{"formula": "Co₂AgAl₃", "sg": "Cm, no. 8", "case": "at a pressure of 3 GPa", "xc": "SevenNet-0 (machine-learned potential)", "V/N [Å3/atom]": 13.3}
{"formula": "ordered Na₀.₅Li₀.₅NbO₃", "sg": "R3, no. 146", "case": "-1% equibiaxial strain in (11-20)", "xc": "PET-OMat-S (machine-learned potential)", "V/N [Å3/atom]": 11.8}
{"formula": "sulvanite-type Cu₃TaSe₄", "case": "[111] axis strained uniaxially by -1.5%", "xc": "RPBE+U", "V/N [Å3/atom]": 25.4}
{"formula": "ZrO2", "sg": "Pbcn", "xc": "SevenNet-l3i5 (machine-learned potential)", "V/N [Å3/atom]": 13.2, "experiment": "ZrO2 (P21/c): volume 11.88 Å³/atom (diffraction)"}
{"formula": "ordered Ge₀.₄Sn₀.₆O₂", "sg": "Cmmm, no. 65", "xc": "PBE", "V/N [Å3/atom]": 11.4}
{"formula": "PtCu₄", "sg": "R-3m, no. 166", "case": "+0.5% equibiaxial strain in (0001)", "xc": "WC", "V/N [Å3/atom]": 12.4}
{"formula": "HfNb2O6", "sg": "P-3m1", "xc": "PBEsol", "V/N [Å3/atom]": 10.2}
{"formula": "Rh", "sg": "Fm-3m, no. 225", "xc": "GFN1-xTB (tight binding)", "V/N [Å3/atom]": 14.3, "experiment": "volume 13.75 Å³/atom (diffraction)"}
{"formula": "rock-salt ZrC", "sg": "Fm-3m, no. 225", "xc": "PBE", "V/N [Å3/atom]": 13.1, "experiment": "volume 12.98 Å³/atom (298 K, diffraction)"}
{"formula": "PtSeTe", "sg": "P3m1, no. 156", "case": "-3.6% equibiaxial strain in (10-10)", "xc": "rev-vdW-DF2", "V/N [Å3/atom]": 21.6}
{"formula": "TaNb3C4", "sg": "C2/m", "xc": "PBE", "V/N [Å3/atom]": 11.2}
{"formula": "ordered Mg₀.₂₅Zn₀.₇₅O", "sg": "Amm2, no. 38", "case": "-2.4% equibiaxial strain in (010)", "xc": "rigid-ion Morse (force field)", "V/N [Å3/atom]": 12.0}
{"formula": "cubic CaZrO₃", "xc": "SevenNet-l3i5 (machine-learned potential)", "V/N [Å3/atom]": 14.4, "experiment": "volume 12.99 Å³/atom (diffraction)"}
{"formula": "TaSi₄C₅", "sg": "R3m, no. 160", "xc": "LDA", "V/N [Å3/atom]": 10.9}
{"formula": "SrHfSb2Te2", "sg": "P4mm", "xc": "PET-OMAD-S+D3(BJ) (machine-learned potential)", "V/N [Å3/atom]": 26.2}
{"formula": "NbW₂MoS₈", "sg": "P3m1, no. 156", "case": "-1.5% equibiaxial strain in (0001)", "xc": "rev-vdW-DF2", "V/N [Å3/atom]": 17.8}
{"formula": "GeC₃O₈", "sg": "C2, no. 5", "xc": "SevenNet-l3i5 (machine-learned potential)", "V/N [Å3/atom]": 9.4}
{"formula": "CdSn3O4", "sg": "P4mm", "case": "at 1 GPa", "xc": "LDA", "V/N [Å3/atom]": 16.2}
{"formula": "lithium niobite (LiNbO₂)", "case": "+2% equibiaxial strain in (11-20)", "xc": "PBEsol", "V/N [Å3/atom]": 9.7, "experiment": "unstrained LiNbO2 (P63/mmc): volume 9.66 Å³/atom (diffraction)"}
{"formula": "Ta₆CN₅", "sg": "P2/m, no. 10", "case": "at a pressure of 1.5 GPa", "xc": "PET-OMAD-S (machine-learned potential)", "V/N [Å3/atom]": 10.5}
{"formula": "Ba₂IrO₄", "sg": "I4/mmm, no. 139", "case": "[100] axis strained uniaxially by +3%", "xc": "MACE-MPA-0 (machine-learned potential)", "V/N [Å3/atom]": 16.1}
{"formula": "Pd7Se2", "sg": "P21/c", "case": "-3.6% biaxial strain in the (010) plane", "xc": "PBEsol", "V/N [Å3/atom]": 15.0, "experiment": "unstrained Pd7Se2 (P21/c): volume 15.46 Å³/atom (diffraction)"}
{"formula": "alpha-Zr", "xc": "r2SCAN", "V/N [Å3/atom]": 23.5, "experiment": "volume 23.28 Å³/atom (diffraction)"}
{"formula": "FePtNi₆", "sg": "Fm-3m, no. 225", "case": "+1% equibiaxial strain in (111)", "xc": "EAM (force field)", "V/N [Å3/atom]": 11.2}
{"formula": "chalcopyrite CuGaSe₂", "sg": "I-42d, no. 122", "case": "-0.8% equibiaxial strain in (001)", "xc": "PBEsol", "V/N [Å3/atom]": 21.6, "experiment": "unstrained CuGaSe2 (I-42d): volume 21.76 Å³/atom (293 K, diffraction)"}
{"formula": "NaPO₃", "sg": "R-3c, no. 167", "case": "+1.5% equibiaxial strain in (0001)", "xc": "r2SCAN", "V/N [Å3/atom]": 13.5, "experiment": "unstrained NaPO3 (P21/c): volume 13.12 Å³/atom (diffraction)"}
{"formula": "VCr₂Re₉B₄", "sg": "Amm2, no. 38", "xc": "PBE", "V/N [Å3/atom]": 12.1}
{"formula": "HgBe₂S₃", "sg": "P6₃mc, no. 186", "xc": "RPBE", "V/N [Å3/atom]": 18.3}
{"formula": "MnP-type NiSi", "sg": "Pnma", "case": "+1% biaxial strain in the (001) plane", "xc": "GFN1-xTB (tight binding)", "remark": "doubtful: it relaxed to a cell whose proportions differ from the given one's by over 8%", "V/N [Å3/atom]": 14.0, "experiment": "unstrained NiSi (Pnma): volume 12.15 Å³/atom (diffraction)"}
{"formula": "Y₂CuO₄", "sg": "I4/mmm, no. 139", "xc": "PET-OMat-S (machine-learned potential)", "V/N [Å3/atom]": 12.6}
{"formula": "PdTe₂", "sg": "Pa-3, no. 205", "xc": "PBEsol", "V/N [Å3/atom]": 23.6, "experiment": "PdTe2 (P-3m1): volume 23.90 Å³/atom (113 K, diffraction)"}
{"formula": "PbSnO₂", "sg": "R3m, no. 160", "xc": "PBE", "V/N [Å3/atom]": 19.2}